- TiVW2N2 (C2221): DFT (r2SCAN) atomic volume 11.5 Å³/atom
- copper aluminium ditelluride (CuAlTe₂) (P3m1), +0.5% biaxial strain in the (0001) plane: rSCAN calculated bandgap energy 0.00 eV [experiment: unstrained CuAlTe2 (I-42d): band gap = 2.06 eV]
- Sr₃PCl₃ (Pm3̄m): DFT-PBEsol atomic volume 30.1 Å³/atom
- Hf₂Se₃S, two-dimensional (2D) nanosheet, -1.6% uniaxial strain along a shortest lattice vector: DFT-PBEsol ionization potential (IP) 5.44 eV
- InSc2N3 (I4/mmm), on the lattice of YSc2N3: DFT (r2SCAN) Hill-averaged shear modulus GH 110.5 GPa, Young's modulus E in the Hill approximation 267.3 GPa, elastic stiffness coefficient c11 326.2 GPa, elastic stiffness coefficient c12 21.53 GPa, elastic stiffness coefficient c13 106.5 GPa
- SnPb₄Se₅ (R3̄m): PET-OMAD-S (machine-learned potential) atomic volume 28.0 Å³/atom
- AlInAsSb (Pmm2): DFT-PBE atomic volume 29.7 Å³/atom
- Bi2SbGaTe6 (Cm): rev-vdW-DF2 (remark: doubtful) DOS within ~0.2 eV of EF 0.157 states/eV per atom
- W2Ni3Co3 (Amm2): PET-OMat-S (machine-learned potential) (remark: without LO-TO splitting) highest optical phonon frequency at Γ 279 1/cm
- Hf3NbN4 (R-3m): DFT (LDA) DOS within ~0.2 eV of EF 0.345 states/eV per atom
- BST 50/50 (BaSrTi₂O₆) (Amm2): rigid-ion Morse (force field) (remark: doubtful) bulk modulus B0 165 GPa
- Pt (Fm-3m), +2.4% biaxial strain in the (111) plane, other dimensions held: LAK electronic DOS g(EF) 2.130 states/eV per atom, average electron speed at the Fermi level 3.647 10⁵ m/s, strain energy 21.85 meV per atom, average in-plane stress (tensile positive) 8.812 GPa
- ScBSb₂ (Amm2): DFT-PBEsol DOS within ~0.4 eV of EF 0.513 states/eV per atom
- ZrHf₂S₅Se (P3m1): PBE+D3(BJ) mh* (harmonic average over directions) 0.306 m_e
- Ge3Hf3N8 (P-6): DFT-PBE mh* (harmonic average over directions) 1.339 m_e
- AlHf₂Be₂Sb (P6̄m2): PET-OMAD-S (machine-learned potential) lowest optical-branch frequency at the BZ center (negative for an imaginary mode) 122.9 1/cm
- AgZrGe (I4/mmm): DFT-PBEsol atomic volume 17.9 Å³/atom
- HfSi₇C₈ (P3m1): GFN1-xTB (tight binding) atomic volume 11.9 Å³/atom
- In2NP (R3m): PET-OMat-S (machine-learned potential) atomic volume 21.0 Å³/atom
- GaBaGeH (P3m1): DFT-PBE atomic volume 21.9 Å³/atom
- IrRuNiAl3 (P3m1): MACE-MPA-0 (machine-learned potential) atomic volume 13.2 Å³/atom
- manganese metatitanate (MnTiO₃) (R3c): DFT (r2SCAN) highest spin moment of any atom 4.431 μ_B [experiment: ordered moment = 3.9 μB (for Mn, 2 K, neutron diffraction)]
- BaInSb (I41md): DFT-PBE DOS within ~0.2 eV of EF 0.480 states/eV per atom
- CdI2-type hafnium(IV) sulfide: rev-vdW-DF2 (remark: without LO-TO splitting) highest optical phonon frequency at Γ 327 1/cm [experiment: highest zone-centre phonon = 337.4 cm⁻¹ (1T, single crystal, 300 K, Raman scattering)]